When the (010) surface of Ti-Co-Cu compound Ti2CoCu (space group #11) (d_slab = 9.0 Å) is calculated with LDA, the work function Φ is 3.99 eV.

We ran PBE on a (001)-oriented Ta3Ge4Si2 surface (space group #21) (d_slab = 6.7 Å) and found that its work function Φ is 4.41 eV.

When a (10-10)-oriented anti-CdI2-type Ag2F surface (d_slab = 12.7 Å) is calculated with r2SCAN+D3(BJ), the work function Φ is 5.07 eV.

When a (110)-oriented CsCl-type AlRu surface (d_slab = 16.8 Å) is calculated with r²SCAN, the work function Φ is 4.77 eV.

We ran PBE on a (001)-oriented C49 HfSi2 surface (d_slab = 5.5 Å) and found that its work function Φ is 4.12 eV. In the lab, HfSi2 (Cmcm) shows a work function of 4.51 eV (298 K).

We ran rSCAN on a thin (001)-oriented layer of TiRuGe (titanium ruthenium germanide) (~12 Å thick, indexed on the ordered crystal's axes) and found that its work function Φ is 3.99 eV.

When a (110)-oriented B2 CoFe surface (space group #221) (d_slab = 4.0 Å) is calculated with LDA, the work function Φ is 4.49 eV.

We ran PBE on the (110) surface of MoSi2-type Hf2Cu (space group I4/mmm) (6.6 Å film) and found that its work function Φ is 4.02 eV.

When the (111) surface of LaB6 (space group Pm-3m) (7.2 Å film) is calculated with PBEsol, the work function Φ is 4.50 eV. Measurements on the (111) surface of LaB6 (Pm-3m) find a work function of 2.8 eV (single crystal, (111) face, 300 K, field-emission retarding potential).

We ran r²SCAN on the (0001) surface of Mo3InSe3 (molybdenum indium selenide) (space group #176) (d_slab = 8.9 Å) and found that its work function Φ is 4.51 eV.

When the (10-11) surface of GeSb2Se2Te2 (space group R-3m) (7.1 Å film) is calculated with r²SCAN, the work function Φ is 4.62 eV.

We ran optB88-vdW on a 2D slab of HfTaTe4 (hafnium tantalum telluride) (space group #10) (1 monolayer) and found that its work function Φ is 4.66 eV.

When the (10-10) surface of Sc2VN3 (scandium vanadium nitride) (space group #164) (d_slab = 5.2 Å) is calculated with RPBE, the work function Φ is 2.39 eV.

We ran PBEsol on the (101) surface of Ni2TlS2 (space group I4/mmm) (7.1 Å film) and found that its work function Φ is 4.84 eV.

When the (010) surface of PtPd3Ni2Si3 (platinum palladium nickel silicide) (space group #38) (d_slab = 15.9 Å) is calculated with PBEsol, the work function Φ is 4.78 eV.

We ran PBEsol on the (0001) surface of Cu-Al compound Cu2Al3 (space group #164) (d_slab = 5.0 Å) and found that its work function Φ is 4.38 eV.